rhombohedral Ag$_{3}$CuSe$_{2}$ (R32), -0.5% biaxial strain in the (11-20) plane by DFT (r2SCAN) => strain energy 0.282 meV/atom, half-trace of the in-plane stress tensor (compression negative) -0.432 GPa
tetragonal CoNi$_{7}$Si$_{2}$ (I4/mmm) by MACE-MPA-0 (machine-learned potential) (remark: not the ground state) => C$_{44}$ 84.35 GPa, polycrystalline Poisson's ratio ν (Hill average) 0.342, polycrystalline longitudinal elastic wave velocity v$_{l}$ 5.936 km s⁻¹, isotropic aggregate V$_{S}$ 2.906 km s⁻¹, θ$_{D}$ from elastic constants 425.5 K
rhombohedral Ag$_{2}$Au$_{5}$ (R$\bar{3}$m) by PET-OMat-S (machine-learned potential) => lowest zone-centre optic mode frequency (negative when imaginary) 18.74 1/cm
stibnite-type bismuth sulfide, at 4 GPa by HSE06+D3(BJ) => calculated minimum direct energy gap 1.767 eV; vs expt.: Bi2S3 (Pnma): smallest direct gap 1.7 eV (electrodeposited film)
PbHg2ZnTe4 (I-4) by SG4 => volume per atom 35.5 Å^3/atom
anorpiment (arsenic trisulfide) (P$\bar{1}$), at 0.5 GPa by HSEsol => strong-absorption onset (α = 10 μm⁻¹) 3.202 eV, power reflection coefficient at 589 nm 22.74 %, refractive index at a wavelength of 589 nm 2.823, 589 nm extinction coefficient 0.000, refractive index at a wavelength of 193 nm 2.311, 193 nm extinction coefficient 1.990; vs expt.: As2S3 (amorphous) at ambient pressure: refractive index 2.41 (at 5300 nm)
tetragonal Ba$_{2}$Pt$_{2}$Au$_{2}$BiAsP$_{2}$ (P4mm) by MACE-MPA-0 (machine-learned potential) (remark: without LO-TO splitting) => top zone-centre optical mode 239 1/cm
tetragonal CrPd$_{12}$Zn$_{3}$ (P4/mmm) by PET-OMat-S (machine-learned potential) (remark: without LO-TO splitting) => top zone-centre optical mode 211 1/cm
tetragonal Cu$_{2}$GaAsSe$_{4}$ (I$\bar{4}$) by DFT (PBEsol) => directional harmonic mean hole mass ⟨1/m$_{h}$*⟩⁻¹ 0.651 m0, median energy of optical transitions 2.162 eV
orthorhombic Pb$_{4}$SSe$_{2}$Te (Imma), Imma order with 62% unlike pairs by LAK (remark: doubtful: it includes the strain energy of another functional's geometry) => energy per atom referenced to the P2/m atomic arrangement 13.03 meV/atom
monoclinic NiAgIr$_{3}$ (Cm) by rev-vdW-DF2 (remark: doubtful: it includes the strain energy of another functional's geometry) => enthalpy of formation 0.22 eV per atom
TaPd2 (Immm) by hybrid DFT (HSE06) => volume per atom 15.5 Å^3/atom; vs expt.: volume 15.36 Å³/atom (diffraction)
tetragonal Nb$_{5}$MoCu$_{4}$ (P4/mmm) by DFT (PBEsol) => enthalpy of formation 0.10 eV per atom
cubic VCo$_{2}$Pb (Fm$\bar{3}$m) by hybrid DFT (HSE06) (remark: doubtful: the cell isn't fully relaxed) => calculated bandgap energy 0.00 eV
monoclinic Al$_{2}$B$_{4}$PAs$_{5}$ (Cm) by DFT (PBEsol) => enthalpy of formation -0.03 eV per atom
orthorhombic InS (indium monosulfide) (Pnnm), +1% uniaxial strain along [001] by hybrid DFT (HSE06) => volume per atom 25.6 Å^3/atom; vs expt.: unstrained InS (Pnnm): volume 23.29 Å³/atom (diffraction)
tetragonal WFe$_{3}$ (P4/mmm) by MACE-MPA-0 (machine-learned potential) => C$_{44}$ 100.6 GPa, polycrystalline Poisson's ratio ν (Hill average) 0.333, polycrystalline longitudinal elastic wave velocity v$_{l}$ 5.068 km s⁻¹, isotropic aggregate V$_{S}$ 2.537 km s⁻¹, θ$_{D}$ from elastic constants 363.8 K
BaMnNiP2 (I-4m2), +1.5% shear strain between [001] and [100] by DFT (PBEsol) => calculated bandgap energy 0.00 eV
trigonal HfSn$_{3}$S$_{5}$Te$_{3}$ (P3m1) by r²SCAN+D3(BJ) => volume per atom 26.2 Å^3/atom
tetragonal MnPd$_{9}$Au$_{2}$ (P4/mmm) by DFT (PBEsol) => cell length a 3.904 Å, cell length c 11.69 Å, mass density 13.11 g/cm³, mean nearest-neighbor separation 2.733 Å
trigonal VSn$_{2}$PtTe$_{8}$ (P3m1) by r²SCAN+rVV10 => magnetic moment per atom 0.14 μ_B/atom
triclinic C$_{6}$H$_{16}$B$_{2}$Cl$_{4}$N$_{2}$ (P$\bar{1}$), +4.5% biaxial strain in the (001) plane, other dimensions held by r²SCAN+D3(BJ) => average electron effective mass 1.14 m0
monoclinic K$_{2}$BaCd$_{2}$Se$_{4}$ (C2/m) by hybrid DFT (HSE06) => calculated bandgap energy 2.21 eV
tetragonal SrCu$_{2}$O$_{2}$ (I4$_{1}$/amd), +2.25% uniaxial strain along [110] by DFT (r2SCAN) => calculated minimum direct energy gap 2.042 eV; vs expt.: unstrained SrCu2O2 (tetragonal, I41/amd): optical gap 3.3 eV (direct, approximate)